Q: What does r2SCAN+rVV10 give for a Pb_Sn center (next to 8 In and 4 Sn) in In4Sn5 [I4/mmm] (1 in every 15 substituted) (remark: doubtful)?
A: The density of states N(E) averaged over approximately EF ± 0.4 eV is 0.445 states/eV per atom.

Q: What does PBEsol+DMFT give for a Se_S center (site 2 of 2) in MnCr2GeS6 [R3] (1 in every 18 substituted)?
A: The largest screened d-shell local moment in the paramagnetic phase is 2.930 μB and the largest instantaneous d-electron local moment is 3.204 μB.

Task: estimate the MACE-MPA-0 (machine-learned potential) result for a Pb_Bi center in BiTeO3I [P2_1/c] (1 in every 4 substituted) (remark: doubtful: it includes the strain energy of another functional's geometry).
Answer: energy of substitution 0.63 eV

Q: What does HSE06 give for the (010) surface of SrWO4 [P2/c] (11.6 Å film)?
A: The electron affinity χ is 2.56 eV.

Q: What does HSE06 give for a neutral Y vacancy in Mg2YPd3 [P4/mmm] (24-atom cell)?
A: The density of states N(E) averaged over approximately EF ± 0.4 eV is 0.352 states/eV per atom.

Q: What does r2SCAN+D3(BJ) give for a sheet of TiSnPtS6 [R3] (1-layer-thick film)?
A: The CBM effective mass is 0.97 m0.

Q: What does PET-MAD-S 1.6 (machine-learned potential) give for BaGa4 [I4/mmm]?
A: The cell volume per atom is 22.3 Å³/atom.
Measurements on it find a volume of 22.48 Å³/atom (diffraction).

Task: estimate the HSE06 result for NiCo2Ge2 [P-6m2] (remark: not the ground state).
Answer: computed band gap Eg 0.00 eV

Task: estimate the r2SCAN+SOC result for the (100) surface of Mg2LaPd2 [I4/mmm] (6.2 Å film) (remark: doubtful: it includes the strain energy of another functional's geometry).
Answer: γ_surf 1.04 J m-2

Q: What does SCAN+rVV10 give for a Fe_Cr center in BaCrS2 [P4/nmm] (1 in every 8 substituted)?
A: The total spin moment per cell is 0.000 μB and the maximum local spin moment is 3.561 μB.

Q: What does WC give for Ti2IrRh5 [I4/mmm]?
A: The density of states N(E) averaged over approximately EF ± 0.4 eV is 0.884 states/eV per atom.

Task: estimate the SCAN+rVV10 result for Ti2NAs [R3m].
Answer: density of states N(E) averaged over approximately EF ± 0.2 eV 0.195 states/eV per atom and mean Fermi speed 3.851 10⁵ m/s

Task: estimate the r2SCAN+rVV10 result for a V_Ni^0 center in NiAg2Cu4 [I4mm] (35-atom supercell, referenced to the pure elements) (remark: doubtful: it includes the strain energy of another functional's geometry).
Answer: formation energy E_f 0.80 eV

Q: What does PBEsol+DMFT give for the (110) surface of CrMn2Al [P4/mmm] (4.0 Å film)?
A: The largest screened d-shell local moment in the paramagnetic phase is 1.907 μB, the largest instantaneous d-electron local moment is 2.703 μB and the quasiparticle mass enhancement is 3.557.

Q: What does PBEsol give for Hf3GaN [Cmcm]?
A: The computed band gap Eg is 0.00 eV.

Task: estimate the r2SCAN result for the (010) Ir2Al8Ge surface [C2/m] (film thickness 7.1 Å).
Answer: average distance from each atom to its closest neighbor 2.483 Å, height difference between the highest and lowest nuclei in the film 4.962 Å and closest atom–atom distance 2.435 Å

Q: What does r2SCAN give for Au4Al [P2_13]?
A: The formation enthalpy is -0.21 eV atom⁻¹.

Task: estimate the LDA result for the (101) Mo2Ni surface [I4/mcm] (film thickness 3.7 Å).
Answer: electron work function 4.75 eV

Q: What does r2SCAN give for a S_P center (site 2 of 5) in In6P5As [Pm] (1 in every 10 substituted)?
A: The length of lattice vector a is 7.321 Å, the lattice constant b is 4.222 Å, the lattice parameter c is 10.31 Å, the average nearest-neighbor distance at the 4-coordinate dopant site is 2.651 Å and the change in cell volume per atom is 1.425 %.

Q: What does SevenNet-l3i5 (machine-learned potential) give for TiV3 [P4/nmm]?
A: The cell volume per atom is 14.3 Å³/atom.

Q: What does PBEsol give for As substituting for O in FeMoO4 [F-43m] (1 in 16)?
A: The length of lattice vector a is 8.561 Å, the average nearest-neighbor distance at the 2-coordinate dopant site is 2.270 Å and the change in cell volume per atom is 4.373 %.

Task: estimate the HSE06+D3(BJ) result for Bi3SbS2Se2Te2 [Cm] (remark: doubtful: it includes the strain energy of another functional's geometry).
Answer: ΔE_mix vs. C2/m Sb2SSeTe and C2/m Bi2SSeTe -3.999 meV/atom

Q: What does PBEsol give for a V_In^0 center (site 2 of 3) in In5Al [Cmmm] (36-atom supercell)?
A: The density of states N(E) averaged over approximately EF ± 0.4 eV is 0.462 states/eV per atom.

Task: estimate the rVV10 result for a sheet of Bi2Se2Te [R3m] (1-layer-thick film).
Answer: cleaving energy 0.43 J m-2